Computed values

Within RPBE, monoclinic NaOH (remark: doubtful: it relaxed to a cell whose proportions differ from the given one's by over 8%) is found to have a ΔEf of -1.31 eV per atom. Measurements on NaOH (rhombic, Cmcm) find a formation enthalpy of -425 kJ/mol (298 K).

Within PBEsol, BeZn₂SSe₂ in P3m1 is found to have a ΔEf of -0.71 eV per atom.

InTe in R3m was studied in PBE+D3(BJ), where its ΔEf equals -0.27 eV per atom. In experiments on InTe (I4/mcm), the formation enthalpy is -71.2 kJ/mol (298.15 K, direct synthesis in a calorimetric bomb).

Within LDA, a 2D sheet of BiTeCl in P6₃mc (1-layer) (remark: doubtful: it includes the strain energy of another functional's geometry) is found to have a ΔEf of -0.61 eV per atom.

Within PET-OMAD-S (machine-learned potential), Sc4InAl3N8 in P2/m is found to have a ΔEf of -1.40 eV per atom.

Within PBE, K₂ReI₆ in Fm3̄m is found to have a ΔEf of -0.76 eV per atom.

Within revPBE, TiNi₂AuZn₂ in P4mm is found to have a ΔEf of -0.31 eV per atom.

ordered Sn₀.₅Si₀.₅O₂ in C2 was studied in SevenNet-l3i5 (machine-learned potential), where its ΔEf equals -2.03 eV per atom.

Within PBEsol, TiMoAlC in P-3m1 is found to have a ΔEf of -0.52 eV per atom.

Within PBEsol, ordered Sr₀.₅Ca₀.₅ in P4/mmm (remark: doubtful: it includes the strain energy of another functional's geometry) is found to have a ΔEf of 0.02 eV per atom.

YTaSe₆ in Pm was studied in r2SCAN (remark: doubtful: it includes the strain energy of another functional's geometry), where its ΔEf equals -0.98 eV per atom.

Within PBEsol, Ba₂PbO₄ in Pbam (remark: doubtful: it includes the strain energy of another functional's geometry) is found to have a ΔEf of -1.99 eV per atom.